Calculations on BaPd2P4 (I4/mmm) with r2SCAN yield an elongation of the crystal's equilibrium form of 1.28, a flatness of the equilibrium crystal shape of 1, a mean surface energy of the equilibrium morphology of 0.57 J/m2, a formation energy ΔEf for a 5 nm crystallite of -0.670 eV/atom and an ECS sphericity of 0.94.
Calculations on SrPb15Zr16O48 (Imm2) with HSE06 yield a calculated VBM–CBM gap of 4.0 eV.
With r2SCAN, we obtain for the (101) surface of LaPO (P21/m) a surface energy σ of 0.7 J/m2.
Calculations on Ta3Te2 (I4/mmm) with vdW-DF-cx yield a volume per atom of 22 Å^3/atom.
Calculations on SnSe3 (P21/m) with optB86b-vdW yield a calculated electronic band gap of an unsupported layer of 0.00 eV.
Calculations on the (0001) surface of CsYSe2 (R-3m) with r2SCAN yield a surface energy σ of 0.4 J/m2.
Calculations on Ba3In2O6 (I4/mmm) with r2SCAN+rVV10, Reuss's bound at 300 K yield a bulk modulus (Reuss bound) at room temperature calculated with r²SCAN of 98.4 GPa.
With r2SCAN, we obtain for c-ZrO2 a mass per unit volume of 6.21 g/cm³, a formation energy ΔEcp relative to the most competing phases of 56 meV atom⁻¹ and a cohesive energy of the solid of 7.48 eV/atom. Experimentally, ZrO2 (Fm-3m) has a density of 5.9 g/cm³ (cubic, stabilised with CaO). Experimentally, ZrO2 (phase not stated) has a cohesive energy of 7.573 eV per atom (heats of formation).
With r2SCAN+rVV10, we obtain for HgAl4P4Se (R3m) a bulk modulus B of 84 GPa.
With r2SCAN+rVV10, we obtain for PrCrThN3 (Imm2) (remark: 4f moments left out) a maximum local moment m_max of 2.04 Bohr magnetons, a magnetic polarization J of 0.00 T, a magnitude of the spin polarization at the Fermi level of 0.00 % and an energy change from FM to the most stable non-FM ordering of -117 meV per magnetic atom.
With r2SCAN+rVV10, we obtain for TbH2Br (R-3m) a formation energy per atom of -1.3 eV/atom.
With r2SCAN, we obtain for Sr3Ag2 (P4/mbm) a volume per atom of 35 Å^3/atom. Experiment gives Sr3Ag2 (R-3) a volume of 35.54 Å³/atom (diffraction).
Calculations on the (211) LaAg2In surface (Fm-3m) with r2SCAN yield a WF of 3.4 eV.
Calculations on InGa8Al7As8P8 (P1) with r2SCANh yield a magnetic moment per atom of 0.0 μ_B/atom.
With r2SCAN, we obtain for SrTi2O5 (C2) a magnetic moment per atom of 0.0 μ_B/atom.
Calculations on Hf3GeN (Cmcm) with r2SCAN yield a mass per unit volume of 12.85 g/cm³, a formation energy ΔEcp relative to the most competing phases of -21 meV atom⁻¹, a cohesive energy of the solid of 6.83 eV/atom and a total DOS at the Fermi energy of 0.40 per eV per atom.
Calculations on the (100) Ni19Ge12 surface (C2) (no spin) with r2SCAN yield a surface energy σ of 1.5 J/m2.
With HSE06, we obtain for Y15Ag16RhSe32 (P1) a calculated VBM–CBM gap of 1.6 eV.
With r2SCAN+rVV10, we obtain for Ba19Ga9N9 (C2/m) a formation energy per atom of -0.6 eV/atom.
With r2SCAN, we obtain for Sc4ZnAl3 (R-3m) a formation energy per atom of -0.5 eV/atom.
With r2SCAN, we obtain for PrY31Ag32 (Im-3m) a mass per unit volume of 6.89 g/cm³, a formation energy ΔEcp relative to the most competing phases of -1 meV atom⁻¹ and a total DOS at the Fermi energy of 0.57 per eV per atom.
Calculations on Ag3In2 (P-3m1) with r2SCAN yield a bulk modulus B of 75 GPa.
Calculations on Sn6SiO8 (F-43m) with r2SCAN+rVV10 yield a volume per atom of 18 Å^3/atom. In the lab, Sn6SiO8 (P63mc) shows a volume of 18.77 Å³/atom (diffraction).
With r2SCAN with the RPA's correction, we obtain for a neutral O vacancy in MnV2O4 (I41/amd) a RPA-corrected oxygen vacancy formation energy of 5.45 eV.
Calculations on BiAuS2 (P21/m) with r2SCAN+rVV10 yield a mass per unit volume of 6.91 g/cm³, a formation energy ΔEcp relative to the most competing phases of 87 meV atom⁻¹ and a cohesive energy of the solid of 3.35 eV/atom.
With r2SCAN, we obtain for BaCuAs2O7 (P21/c) a mass per unit volume of 4.79 g/cm³, a formation energy ΔEcp relative to the most competing phases of -17 meV atom⁻¹ and a cohesive energy of the solid of 4.60 eV/atom.
Calculations on Zr42Ru14O14N (P1) (no spin) with r2SCAN yield a mass per unit volume of 7.69 g/cm³, a cohesive energy of the solid of 6.68 eV/atom and a total DOS at the Fermi energy of 0.473 per eV per atom.
With G0W0 from r2SCAN, we obtain for La2Pd2O5 (P42/m) a minimum direct G0W0 band gap (r2SCAN starting point) of 2.77 eV and a r2SCAN-based G0W0 direct–fundamental gap difference of 0.10 eV.
With r2SCAN, we obtain for the (11-22) surface of Zr5Al3N (P63/mcm) a surface energy σ of 1.8 J/m2.
With r2SCAN, we obtain for TiS (P-6m2) a volume per atom of 15 Å^3/atom. Measurements on TiS (R-3m) find a volume of 14.86 Å³/atom (diffraction).
Calculations on Cs3Ag2F6 (C2/c) with HSE06+D3 yield a formation energy per atom of -2.1 eV/atom.
With r2SCANh, we obtain for Cu16ScIn7Al8Se16S16 (P1) a mass per unit volume of 4.70 g/cm³ and a formation energy ΔEcp relative to the most competing phases of 47 meV atom⁻¹.